Computed values

- ilmenite-type ZnSiO3 (R-3): DFT-HSE06 theoretical band gap 5.96 eV
- AgLa5S8 (I-4): DFT-HSE06 theoretical band gap 2.44 eV
- Ba3Si6O12N2 (P-3): DFT-HSE06 theoretical band gap 6.35 eV; vs experiment: optical gap = 5.25 eV (powder, Tauc plot with exponent 1/2, diffuse reflectance)
- CrVO4-type vanadium(III) phosphate: DFT-HSE06 theoretical band gap 3.18 eV
- chalcopyrite copper gallium disulfide: DFT-HSE06 theoretical band gap 2.15 eV; vs experiment: band gap = 2.4 eV (chalcopyrite)
- YSb3S6 (P21/m): DFT-HSE06 theoretical band gap 1.59 eV
- NaC2H3N4·2H2O (Pnma): DFT-HSE06 theoretical band gap 6.36 eV
- CoC4H2O4·3H2O (P-1): r2SCAN+rVV10 theoretical band gap 1.35 eV